First-principles data

Crystal, Space group, Case, Theory, Remark, Result, expt.
Sn3Pb2Si3, Amm2, at 1 GPa, DFT (PBEsol), -, lowest optical phonon at the zone centre (negative if imaginary) 11.58 cm⁻¹, -
TeSbI, "P3m1, no. 156", -, r2SCAN+D3(BJ), without LO-TO splitting, highest zone-center phonon 181 cm-1, -
lithium zinc phosphide, "F4̄3m, no. 216", -, DFT (r2SCAN), -, volume 15.5 Å³/atom, volume = 16.08 Å³/atom (diffraction)
Hg₂Cd₃STe₄, "R3m, no. 160", -, DFT (r2SCAN), doubtful, mean lattice thermal conductivity at 300 K 1.092 W/(m K); lattice thermal conductivity across the c axis at 300 K 1.246 W/(m K); lattice thermal conductivity along the c axis at 300 K 0.783 W/(m K); mean lattice thermal conductivity at 300 K with a single isotope of each element 1.096 W/(m K), -
Ra2LaSbO6, R-3, on the lattice of Ra2LaBiO6, B1WC, -, computed smallest direct gap 4.797 eV, -
Cd₂Pb₄Se₅Te, "P3̄m1, no. 164", (0001) plane strained biaxially by +0.75%, DFT (PBEsol), -, volume 27.2 Å³/atom, -
FeBaO₃, "Pm3̄m, no. 221", "(001) plane strained biaxially by -2.25%, remaining dimensions unchanged", PET-OMat-S (machine-learned potential), -, lowest optical phonon at the zone centre (negative if imaginary) 179.4 cm⁻¹, -
Y4Au3Cd, P4/mmm, on the lattice of Y4Au3Zn, DFT (r2SCAN), without LO-TO splitting, highest zone-center phonon 184 cm-1, -
ZrTiW2N2, Amm2, -, optPBE-vdW, -, formation energy -0.72 eV/atom, -
ScB₃As₄, "P4̄m2, no. 115", -, PET-MAD-S 1.6 (machine-learned potential), doubtful: the cell is unstable against strain in DFT, elastic constant C11 180.4 GPa; elastic constant C12 34.21 GPa; elastic constant C13 87.28 GPa; elastic constant C33 202.8 GPa; elastic constant C44 -284.2 GPa, -
FeKO₆Cl, "P312, no. 149", -, DFT (r2SCAN), doubtful, hole mass (harmonic mean over directions) 2.093 m_e, -
TaRbSBr₄, "C2, no. 5", -, PET-OMat-S+D3(BJ) (machine-learned potential), -, shear modulus (Hill average) 8.93 GPa; Young's modulus (Hill average) 22.06 GPa; Poisson's ratio (Hill average) 0.235; longitudinal speed of sound in a polycrystal 2.321 km/s; transverse speed of sound in a polycrystal 1.366 km/s; elastic Debye temperature 144.0 K, -
Zn₂Ge₂PAs₃, "C2, no. 5", -, PBEsol+D3(BJ), -, volume 21.1 Å³/atom, -
SbGa₃Se₄Te₂, "Cm, no. 8", -, DFT-LDA, doubtful, hole mass (harmonic mean over directions) 0.522 m_e, -
YLaGeSe, "R3m, no. 160", -, DFT (r2SCAN), -, formation energy -1.65 eV/atom, -
AuMgSr₂, "Amm2, no. 38", -, PET-OMat-S (machine-learned potential), -, formation energy -0.42 eV/atom, -
Ag₂AuPt, "P6̄m2, no. 187", -, DFT (PBEsol), -, density of states within about 0.2 eV of the Fermi level 0.327 states/eV per atom; mean Fermi velocity 9.634 10⁵ m/s; shear modulus (Hill average) 47.36 GPa; Young's modulus (Hill average) 130.1 GPa; elastic constant C11 257.8 GPa; elastic constant C12 146.4 GPa, -
CoTa₂, "I4/mcm, no. 140", -, PET-OMat-S (machine-learned potential), -, volume 15.5 Å³/atom, volume = 15.49 Å³/atom (diffraction)
HfTa2N, P4/nmm, -, hybrid DFT (HSE06), -, formation energy -0.87 eV/atom, -
RhIrTiMg, "F4̄3m, no. 216", -, DFT-LDA, -, lowest optical phonon at the zone centre (negative if imaginary) 187.4 cm⁻¹, -
ZrRb₂Cl₂I₄, "C2/m, no. 12", (001) plane strained biaxially by +1%, DFT (r2SCAN), -, "energy relative to the unstrained cell 0.676 meV/atom; mean in-plane stress, positive in tension 0.270 GPa", -
VNO, "P2₁/c, no. 14", -, DFT (PBEsol), without LO-TO splitting, highest zone-center phonon 785 cm-1, -
RbPBr₆, "C2/m, no. 12", -, PET-MAD-S 1.6 (machine-learned potential), doubtful: it relaxed to a cell whose proportions differ from the given one's by over 8%, bulk modulus 11 GPa, -
BeK₂Rb₂As₂, "R3̄m, no. 166", -, DFT-LDA, -, hole mass (harmonic mean over directions) 1.465 m_e, -
Sr4AgAs, P2/m, -, HSE06+D3(BJ), without LO-TO splitting, highest zone-center phonon 156 cm-1, -
ZnBeS₂, "Pmn2₁, no. 31", -, PET-OMAD-S (machine-learned potential), -, volume 16.5 Å³/atom, -
Pd₂ZrO₆, "P3̄1m, no. 162", "ε_[11̄00] = -1%, uniaxial", DFT (PBEsol), -, "energy relative to the unstrained cell 0.716 meV/atom; uniaxial stress, positive in tension -2.033 GPa", -
SnCdAg₂Se₄, "I4̄2m, no. 121", (110) plane strained biaxially by +1.5%, evGW0@r2SCAN, -, computed band gap 0.50 eV, -
Cd₃ZnTe₃S, "Cm, no. 8", -, r2SCAN+D3(BJ)-ATM, -, computed smallest direct gap 1.195 eV, -
Y₂ZnO₄, "Fd3̄m, no. 227", -, MACE-MPA-0 (machine-learned potential), -, formation energy -2.94 eV/atom, -
Pt₂Mo₅Ta, "P4̄m2, no. 115", -, BEEF-vdW, -, density of states within about 0.2 eV of the Fermi level 1.141 states/eV per atom, -
HfZrSi2, Amm2, on the lattice of HfZrGa2, WC, -, computed band gap 0.00 eV, -